DFT results

We ran r²SCAN+D3(BJ) on ordered GaTe0.25Se0.75 in P2/m, no. 10 ((001) biaxial strain, ε = +1.5%) and found that its length of lattice vector a is 6.723 angstrom, its lattice parameter b is 3.902 angstrom, its lattice constant c is 16.23 angstrom, its calculated density is 5.020 g/cm3, its mean distance to the closest neighbouring atom is 2.475 angstrom and its shortest Te nearest-neighbour distance is 2.631 angstrom.
We ran PBE on GaNi5Tb in Pnma, no. 62 and found that its length of lattice vector a is 7.862 angstrom, its lattice parameter b is 4.819 angstrom and its lattice constant c is 9.949 angstrom.
When SnMn2NiO6 in R3, no. 146 ((0001) biaxial strain, ε = -1.5%) is calculated with PBE, the length of lattice vector a is 5.106 angstrom, the lattice constant c is 14.17 angstrom, the calculated density is 5.968 g/cm3, the mean distance to the closest neighbouring atom is 1.984 angstrom, the shortest O nearest-neighbour distance is 1.951 angstrom and the distance from oxygen to the furthest atom in its first coordination sphere is 2.173 angstrom.
We ran PBEsol on PdAuSn2 in P-3m1 (+1% uniaxial strain along [0001]) and found that its length of lattice vector a is 4.145 angstrom, its lattice constant c is 5.645 angstrom, its calculated density is 10.69 g/cm3, its mean distance to the closest neighbouring atom is 2.759 angstrom, its shortest Pd nearest-neighbour distance is 2.738 angstrom and its distance from palladium to the furthest atom in its first coordination sphere is 2.823 angstrom.
When pyrite-type HInO2 is calculated with PBEsol, the length of lattice vector a is 5.325 angstrom, the calculated density is 6.502 g/cm3 and the mean distance to the closest neighbouring atom is 1.458 angstrom. Measurements on it find a = 5.315 Å (powder, X-ray diffraction). Measurements on HInO2 (Pmn21) find a density of 6.25 g/cm³ (X-ray density).
When Sn4Ge7Si in P3m1 (-1.6% biaxial strain in the (0001) plane) is calculated with LDA, the length of lattice vector a is 4.067 angstrom, the lattice constant c is 20.84 angstrom, the calculated density is 5.625 g/cm3, the mean distance to the closest neighbouring atom is 2.504 angstrom, the shortest Sn nearest-neighbour distance is 2.547 angstrom and the distance from tin to the furthest atom in its first coordination sphere is 2.695 angstrom.
We ran PBE+D3(BJ) on Na5PF2 in P4/mmm, no. 123 (pressure: 12 GPa) and found that its length of lattice vector a is 4.217 angstrom, its lattice constant c is 6.614 angstrom, its calculated density is 2.596 g/cm3 and its mean distance to the closest neighbouring atom is 2.212 angstrom.
We ran r2SCAN on ordered In0.5Ga0.5 in Aem2, no. 39 (under uniaxial strain of +1.2% in the [001] direction) and found that its length of lattice vector a is 9.663 angstrom, its lattice parameter b is 4.912 angstrom, its lattice constant c is 8.139 angstrom, its calculated density is 6.345 g/cm3, its mean distance to the closest neighbouring atom is 2.694 angstrom and its shortest In nearest-neighbour distance is 2.820 angstrom.
When Ge3Si3N8 in P-6 (-3% biaxial strain in the (0001) plane) is calculated with PBEsol, the length of lattice vector a is 7.601 angstrom, the lattice constant c is 3.039 angstrom, the calculated density is 4.522 g/cm3, the mean distance to the closest neighbouring atom is 1.741 angstrom, the shortest Si nearest-neighbour distance is 1.701 angstrom and the distance from silicon to the furthest atom in its first coordination sphere is 1.746 angstrom.
When Ga2FeTe4 in P-42m, no. 111 ((001) biaxial strain, ε = -1%) is calculated with PBE, the length of lattice vector a is 5.915 angstrom, the lattice constant c is 6.154 angstrom, the calculated density is 5.442 g/cm3, the mean distance to the closest neighbouring atom is 2.619 angstrom, the shortest Te nearest-neighbour distance is 2.596 angstrom and the distance from tellurium to the furthest atom in its first coordination sphere is 2.676 angstrom.
We ran LDA on InBAl2As4 in Pm, no. 6 (under uniaxial strain of -2.4% in the [100] direction) and found that its length of lattice vector a is 5.447 angstrom, its lattice parameter b is 3.884 angstrom, its lattice constant c is 7.845 angstrom, its calculated density is 4.795 g/cm3, its mean distance to the closest neighbouring atom is 2.274 angstrom and its shortest In nearest-neighbour distance is 2.543 angstrom.
We ran rev-vdW-DF2 on Sn2MoS6 in R-3, no. 148 (under uniaxial strain of -1.5% in the [0001] direction) and found that its length of lattice vector a is 6.410 angstrom, its lattice constant c is 16.26 angstrom, its calculated density is 4.525 g/cm3, its mean distance to the closest neighbouring atom is 2.467 angstrom, its shortest Sn nearest-neighbour distance is 2.625 angstrom and its distance from tin to the furthest atom in its first coordination sphere is 2.625 angstrom.